First-principles data

crystal, space group, system, experiment, functional, remark, result
ordered MoS0.25Se0.25Te1.5, P3m1, "neutral Te vacancy defect (site 6 of 6), 36-atom supercell", -, rev-vdW-DF2, -, mean outward shift of the defect site's first shell of neighbours 0.003 Å; largest shift of a host atom 0.051 Å
rock salt NaH, -, "(110) surface plane, 5.1 Å thick film", -, revPBE, -, ionization potential 3.80 eV
magnesium sulfide MgS2, R-3m, "(11-20) surface plane, 21.9 Å thick film", -, r2SCAN+D4, -, electron affinity 3.93 eV
Heusler TiCo2Sn, Fm-3m, "In at the Sn position, 1 of 8 replaced", -, DFT (r2SCAN), -, density of states within about 0.4 eV of the Fermi level 0.296 states/eV per atom; spin polarisation near the Fermi level 63.91 %; net spin moment of the cell 15 μB; largest spin moment on one atom 1.217 μB
GeCSn14, F-43m, -, -, PET-MAD-S 1.6 (machine-learned potential), -, bulk modulus 44 GPa
MoWO6, P4mm, "neutral O vacancy (next to 1 Mo), 32-atom cell, from the pure elements", -, DFT (PBE), -, formation energy 2.85 eV
chromium selenide CrSe, P63/mmc, "(11-20) surface plane, 5.5 Å thick film", -, DFT (PBEsol), not the ground state, surface energy 0.78 J/m2
ordered NiP0.5As0.5, P-6m2, "(11-20) surface plane, 7.0 Å thick film", -, DFT-LDA, -, density of states within about 0.2 eV of the Fermi level 0.426 states/eV per atom
tungsten molybdenum silicide W2MoSi6, C222, "vanadium at the Mo position, 1 of 4 replaced", -, AM05, doubtful: it includes the strain energy of another functional's geometry, substitution energy -0.28 eV
Ge5SSeTe3, Cm, -, -, DFT-LDA, -, hole mass (harmonic mean over directions) 0.252 m_e
Ga2CO, P3m1, "(11-20) surface plane, 5.0 Å thick film", -, PBE+D3, doubtful, density of states within about 0.2 eV of the Fermi level 0.143 states/eV per atom
Co-Fe compound CoFe, R-3m, "(11-20) surface plane, 7.6 Å thick film", -, DFT (PBE), -, surface energy 2.34 J/m2
indium iodide InI, Cmcm, "2D form, 2-layer slab", -, DFT (PBEsol), -, electron affinity 3.16 eV
HfSiO4, I41/amd, "neutral Hf vacancy, 36-atom cell, from the pure elements", -, DFT (PBE), doubtful, formation energy 17.65 eV
KRbNO8Br, F222, -, -, vdW-DF, "doubtful: the average over energy may be far from the value at the Fermi level itself, and can even change the other way", density of states within about 0.4 eV of the Fermi level 0.625 states/eV per atom
zirconium vanadium nitride ZrV2N3, P-3m1, "(10-10) surface plane, 5.2 Å thick film", -, DFT (PBEsol), -, work function 4.58 eV
Bi2Te3, R-3m, -, volume = 33.95 Å³/atom (diffraction), PBE+D4, -, volume 33.6 Å³/atom
VO, R-3m, "Mo substituting for V, 1 in 16", -, DFT (PBE), -, substitution energy 2.76 eV
HfPd2, I4/mmm, "Y substituting for Hf, under +2.4% of biaxial strain in the (001) plane, 11.1% Y", -, DFT (PBE), -, density of states within about 0.4 eV of the Fermi level 0.579 states/eV per atom
Sn2Ge2CSi7, Cm, -, -, SevenNet-l3i5 (machine-learned potential), -, shear modulus (Hill average) 24.91 GPa; Young's modulus (Hill average) 66.68 GPa; highest zone-centre vibration of the computed cell 659.0 cm⁻¹
C1b NiMnSb, -, "neutral Ni vacancy defect, 24-atom cell, μ_i = μ_i(pure element)", -, PET-OMat-S (machine-learned potential), -, formation energy 1.25 eV
W2MoS4Se2, Cm, "2D form, thickness 1 layer", -, HSE06@PBE, doubtful, electron affinity 3.67 eV
ordered Sc0.75Al0.25N, R-3m, -, -, r2SCAN+SOC, -, theoretical widest gap near the Fermi level 0.621 eV; theoretical gap between filled and empty levels 0.621 eV
Sr2TiSnO6, P4/mmm, -, -, DFT (r2SCAN), doubtful, hole mass (harmonic mean over directions) 1.138 m_e